* Au₂SnS₃ [Cc, no. 9]: PET-OMat-S (machine-learned potential) volume 33.0 Å³/atom
* zinc-blende cadmium selenide [F4̄3m, no. 216], -1.5% biaxial strain in the (111) plane: Stillinger-Weber (force field) volume 27.1 Å³/atom [experiment: unstrained CdSe (P63mc): volume 28.05 Å³/atom (diffraction)]
* ordered GeS₀.₂₅Se₀.₇₅ [Pm, no. 6], -2.4% biaxial strain in the (001) plane: rev-vdW-DF2 volume 22.1 Å³/atom
* Ba₃Pb₂O₇ [I4/mmm, no. 139]: DFT (PBEsol) volume 16.7 Å³/atom